First-principles data

Formula & Symmetry & Case & observed & Theory & Result \\
\hline
chalcopyrite CdSnP2 & I-42d & (110) surface & - & DFT (r2SCAN) & valence band maximum below the vacuum level 5.48 eV \\
HfS3 & P21/m & (001) surface & - & r2SCAN+D4 & surface energy γ 0.13 J m-2 \\
lithium niobium oxide Li$_{7}$NbO$_{6}$ & P1 & - & - & DFT (r2SCAN) & mass per unit volume 3.16 g/cm^3; energy above the convex hull of competing phases 20 meV per atom; cohesive energy (E$_{coh}$) 4.81 eV atom⁻¹ \\
intermetallic Sc$_{2}$Ni$_{3}$ & I4/mmm & - & - & r2SCAN, from the Fermi surface & average unscreened plasma frequency 3.90 eV \\
Ta3Cr8Al & P3m1 & (01-13) surface, no spin & - & DFT (r2SCAN) & surface energy γ 3.24 J m-2 \\
tin vanadium oxide SnV$_{2}$O$_{6}$ & P4$_{2}$/mnm & - & - & hybrid DFT (HSE06) & calculated direct gap E$_{g}$^dir 2.63 eV \\
strontium dysprosium oxide SrDy$_{2}$O$_{4}$ & Pnma & (001) face & - & DFT (r2SCAN) & surface energy γ 1.02 J m-2 \\
Ho$_{2}$O$_{2}$(CN$_{2}$) & P$\bar{3}$m1 & - & - & the Bethe-Salpeter equation for an X-ray absorption spectrum (on r2SCAN's bands) & BSE absorption cross-section at the first O K-edge peak 2.04 Mb \\
ruthenium boride Ru$_{7}$B$_{3}$ & P6$_{3}$mc & - & volume 11.37 Å³/atom (diffraction) & DFT (r2SCAN) & atomic volume 11.3 Å³/atom \\
lanthanum scandium oxide La$_{3}$ScO$_{6}$ & Ia$\bar{3}$ & - & - & DFT (r2SCAN) & formation energy -3.64 eV atom⁻¹ \\
AgHg2AlS4 & I-4 & - & - & derived from AMSET without the carriers' screening of phonons (r2SCAN's bands fitted to HSE06's, with spin-orbit coupling), and from the phonons' Boltzmann equation (r2SCAN) & ZT_max (n-type, T = 600 K, κ$_{ph}$ scaled from 300 K) 0.455 \\
KCuZnTe2 & Cm & no spin & - & r2SCAN+rVV10 & calculated bandgap 1.45 eV \\
HoPd5As & P4/mmm & - & - & DFT (r2SCAN) & incompressibility 149 GPa \\
SrSb3O6 & R-3 & - & - & DFT (r2SCAN) & hyperbolic window width ΔE 0.43 eV; chroma √(a*² + b*²) 12; lightness in CIE L*a*b* colour space 45; a* (redness/greenness) -4; yellowness (b*) -11; total solar absorptance of a smooth, flat surface 77 % \\
aluminum titanium oxide Al$_{4}$TiO$_{8}$ & C2/m & - & - & r2SCAN with the gap of HSE06, with independent particles & maximum principal long-wavelength index of refraction 1.86; single-oscillator energy E$_{0}$ 9.1 eV \\
potassium iridium selenide KIrSe$_{2}$ & R$\bar{3}$m & temperature: 300 & - & DFT (r2SCAN) & lattice thermal conductivity κ$_{L}$ in the c direction at 300 K from the phonon BTE with the r2SCAN functional 2.16 W/m-K \\
BeCN2 & I-4m2 & - & - & a fit to the RPA's screening (on r2SCAN's bands) & range-separation parameter μ 1.41 Å⁻¹ \\
Ag$_{2}$SnTeSe$_{2}$ & Cmc2$_{1}$ & - & - & HSE06+D3 & magnetization M 0.00 μB per atom \\
intermetallic Ca$_{3}$Cu$_{6}$Ga$_{5}$ & Immm & - & - & DFT (r2SCAN) & formation energy -0.33 eV atom⁻¹ \\
YInO3 & P63cm & (21-30) surface & - & DFT (r2SCAN) & surface energy γ 1.18 J m-2 \\
niobium antimonide NbSb & Cmcm & - & - & DFT (r2SCAN) & atomic volume 20.6 Å³/atom \\
PtSi$_{3}$P$_{2}$ & P1 & - & - & HSE06 with spin-orbit coupling where it matters, at 300 K & HSE06 hole DOS mass 0.49 m₀ \\
Mg4ZnSe5 & Cmc21 & (100) surface & - & DFT (r2SCAN) & surface energy γ 0.47 J m-2 \\
intermetallic La$_{3}$Cu$_{2}$In$_{3}$ & Cmcm & - & - & DFT (r2SCAN) & shear elastic modulus 23 GPa; Young's modulus of elasticity 62 GPa \\
Y3GaO6 & Cmc21 & - & - & r2SCAN+rVV10 & phonon thermal conductivity κ$_{ph}$ in the direction where it is highest, from the Boltzmann equation with r2SCAN at 300 K 8.33 W/m-K \\
intermetallic V$_{3}$Ni$_{7}$ & C2/m & - & - & DFT (r2SCAN) & shear elastic modulus 100 GPa; Young's modulus of elasticity 262 GPa \\
Cs2AgInCl6 double perovskite & Fm-3m & - & - & HSE06, on the structure from r2SCAN, of the electrons alone, at long wavelengths & n (HSE06) 1.793; birefringence at the HSE06 level 0.000 \\
europium yttrium oxide EuY$_{2}$O$_{4}$ & Fd$\bar{3}$m & - & - & DFT (r2SCAN) & average sound velocity v$_{m}$ 3.18 km/s; maximum sound velocity over all directions 5.84 km/s; speed of the slowest acoustic mode in its slowest direction 2.47 km/s; acoustic impedance Z (polycrystal) 32.0 MRayl; κ$_{min}$ (Cahill, 300 K) 0.87 W/m-K \\
Ag$_{2}$GaBTe$_{4}$ & I$\bar{4}$ & - & - & strained cells' levels (r2SCAN, without spin-orbit coupling) & deformation potential Ξ of the conduction band 6.8 eV \\
lanthanum palladium antimonide LaPd$_{4}$Sb$_{2}$ & P4$_{2}$/mnm & - & - & DFT (r2SCAN) & formation energy -0.78 eV atom⁻¹ \\
LiNi$_{2}$H$_{3}$P$_{4}$O$_{14}$ & Cc & - & - & r2SCAN+U & frequency of the lowest Γ-point optical mode 76 cm-1 \\
cadmium nickel oxide CdNi$_{2}$O$_{4}$ & I4$_{1}$/amd & - & - & r2SCAN+U & site magnetic moment (max.) 1.03 μB; μ$_{0M}$ 0.30 T; energy of the lowest non-ferromagnetic order relative to the ferromagnetic state 2 meV per magnetic atom \\